Simulation summary

* CoPdTe4 (space group P2/m, #10), (001) plane strained biaxially by -0.8%: DFT-LDA density of states within about 0.2 eV of the Fermi energy 0.409 states/eV per atom, ΔE vs. the undeformed cell 0.979 meV atom⁻¹, mean in-plane stress (negative in compression) -0.907 GPa
* ZrGeN2 (space group P4/mmm, #123): GGA-PBE (remark: without LO-TO splitting) highest optical phonon frequency at Γ 419 cm-1
* rock salt CdTe (space group Fm-3m, #225): GGA-PBE density of states within about 0.2 eV of the Fermi energy 0.440 states/eV per atom, Fermi-surface average of v_F 5.396 10⁵ m/s, isotropic shear modulus μ (Hill approximation) 18.91 GPa, Hill Young's modulus E_H 50.12 GPa, elastic stiffness c11 83.28 GPa, elastic stiffness c12 29.97 GPa [lab value: CdTe (F-43m): shear modulus = 13.9 GPa (polycrystal); CdTe (zincblende, F-43m): Young's modulus = 37 GPa]
* Cd2Hg5Se7 (space group R3m): PET-MAD-S 1.6 (machine-learned potential) bulk elastic modulus 47 GPa
* CdMnGeO4 (space group Imma, #74): GGA-PBEsol (remark: doubtful: the gap is so narrow that the bands may be inverted) hole conductivity effective mass (directional harmonic mean) 0.800 mₑ
* NiCdPb8 (space group C222, #21), keeping the NiCdSn8 lattice: r²SCAN density of states within about 0.2 eV of the Fermi energy 0.436 states/eV per atom
* Sn4S2TeSe (space group Pm, #6), keeping the Ge4S2TeSe lattice: DFT-LDA calculated energy gap 0.0 eV
* RuCo2PdSi8 (space group Pmmm, #47): r²SCAN E_f -0.3 eV/atom
* ScGaAl2N4 (space group P3m1, #156): PET-OMat-S (machine-learned potential) E_f -1.2 eV/atom
* NiClI, free-standing 2D crystal, ε_biax = -1.2% in plane: GGA-PBE (remark: doubtful) ionization energy 4.5 eV
* RuNi2Al (space group Fm-3m): DFT-LDA density of states within about 0.2 eV of the Fermi energy 1.467 states/eV per atom, Fermi-surface average of v_F 1.405 10⁵ m/s, DOS spin polarization near E_F -38.52 %, max. atomic spin moment m_s 0.491 μ_B
* NbMoN (space group P3m1, #156): GGA-PBEsol θ_D^el 493.1 K
* Ti3Mo3Co7 (space group R3m), +1.5% biaxial strain in the (11-20) plane: r²SCAN strain along the (11-20) plane normal -1.060 %
* InGaAl3As5 (space group R3m), +1.5% biaxial strain in the (0001) plane, other dimensions held: PET-MAD-S 1.6 (machine-learned potential) ΔE vs. the undeformed cell 5.111 meV atom⁻¹, mean in-plane stress (negative in compression) 2.224 GPa
* Ge2SbGaTe5 (space group P3m1, #156), (0001) plane strained biaxially by -4.5%: DFT-LDA ΔE vs. the undeformed cell 30.16 meV atom⁻¹, mean in-plane stress (negative in compression) -4.175 GPa
* β-NiAl: GGA-PBE D_calc 5.879 g/cm³, mean nearest-neighbour distance 2.505 Å, a-axis length 2.893 Å, avg. NN distance at the Al site (8 neighbors) 2.505 Å [lab value: density = 5.86 g/cm³, a = 2.88 Å]